First-principles data

At the LDA level, the (110) face of FH₃Na₄ (P4/mmm, No. 123) (12.0 Å thin film) shows a conduction band minimum below the vacuum level of 1.10 eV. At the PET-OMat-S (machine-learned potential) level, Hf₄SnZn (C2/m, No. 12) shows an enthalpy of formation of -0.22 eV per atom. According to MACE-MPA-0 (machine-learned potential), the (010) face of BaGa₈Sc (C2/m, No. 12) (6.9 Å thin film) has an E_surf of 0.57 J/m2. According to r²SCAN, AlAsGaN (R3m, No. 160) has a V/N of 16.6 Å³ per atom. At the r²SCAN level, the (112̄0) face of AlRuW (P3m1, No. 156) (7.1 Å thin film) shows a density of electronic states g(E) within roughly 0.2 eV on either side of the Fermi level of 0.765 states/eV per atom. According to r²SCAN, VCoB2 (I-4m2) has a density of electronic states g(E) within roughly 0.2 eV on either side of the Fermi level of 0.433 states/eV per atom. As measured, WS2 (R3m) has an electron affinity of 3.62 eV (film, 1 layer, inverse photoemission with UPS). According to PBE+D3(BJ), a sheet of WS2 (P63/mmc) (5 layers) has a conduction band minimum below the vacuum level of 4.05 eV. According to PET-MAD-S 1.6 (machine-learned potential), the (112̄0) face of C₃Hf₂NZr₂ (R3̄m, No. 166) (4.9 Å thin film) has an E_surf of 3.66 J/m2.